Calculated properties

formula, symmetry, case, experimental value, theory, result
Al2PAs, P3m1, -, -, DFT-r2SCAN, computed smallest direct gap 2.470 eV
B3N2As, I-4m2, at 2.5 GPa, -, DFT-r2SCAN, computed smallest direct gap 1.385 eV
ceria (cerium(IV) oxide), Fm-3m, -0.75% uniaxial strain along [001], "unstrained CeO2 (fluorite, Fm-3m): smallest direct gap = 3.37 eV (powder, diffuse reflectance)", M05, computed smallest direct gap 4.557 eV
ThCdNAs, R-3m, -1.5% uniaxial strain along [11-20], -, DFT-HSE06, "computed smallest direct gap 1.108 eV; energy relative to the unstrained cell 1.881 meV/atom; uniaxial stress, positive in tension -1.941 GPa"
Mg2Cd4ZnTe7, R3m, -, -, DFT-HSE06, computed smallest direct gap 1.819 eV
orthorhombic ordered Sc0.5Al0.5N, Pmm2, -, -, DFT-HSE06, computed smallest direct gap 1.968 eV
monoclinic Mg2Sn2P3As, C2, +2.25% biaxial strain in the (001) plane, -, DFT-r2SCAN, computed smallest direct gap 1.330 eV
monoclinic Cs3RbLi2P2, Pm, -, -, DFT-HSE06, computed smallest direct gap 1.580 eV
Cs2HfCl4Br2, C2/m, -, -, DD-RSH-CAM+SOC, computed smallest direct gap 6.735 eV
monoclinic Ca4Zn2SbAsBi2, Cm, -, -, r2SCAN+D3(BJ)-ATM, computed smallest direct gap 0.583 eV
wurtzite beryllium telluride, -, -, "BeTe (zinc blende, F-43m): smallest direct gap = 4.1 eV (300 K, optical reflection)", GLLB-SC, computed smallest direct gap 3.990 eV
orthorhombic SiSSe, Ima2, -, -, evGW@r2SCAN, computed smallest direct gap 5.187 eV